Calculated properties

Measurements on FeAl0.5B (alloy, Cmmm) find a saturation moment per atom of 0.488 μB (5 K, SQUID saturation magnetization).
Q: What does DFT-r2SCAN give for tetragonal Fe2AlB2 (space group I41/amd, #141)?
A: The net moment is 0.6 μB/atom.

Task: estimate the DFT-r2SCAN result for tetragonal BaAg3P (space group I4/mmm, #139).
Answer: net moment 0.0 μB/atom

Task: estimate the DFT-r2SCAN result for hexagonal NaPb3PmO5 (space group P-6, #174) (remark: 4f moments left out).
Answer: net moment 0.0 μB/atom

Task: estimate the r2SCAN+U result for BeMn4SiB4PoO12 (space group I-4).
Answer: net moment 0.0 μB/atom

Q: What does r2SCAN+U give for orthorhombic Sc3WO6 (space group Ibca, #73)?
A: The net moment is 0.0 μB/atom.

Task: estimate the r2SCAN+U result for rhombohedral LuCr2Mo5O12 (space group R3, #146) (remark: the magnetic order is undecided).
Answer: net moment 0.1 μB/atom

Task: estimate the r2SCAN+rVV10 result for LaAu2Sb2 (space group P4/nmm).
Answer: net moment 0.0 μB/atom

Task: estimate the r2SCAN+rVV10 result for monoclinic TiCoZnSb2 (space group Cm, #8).
Answer: net moment 0.0 μB/atom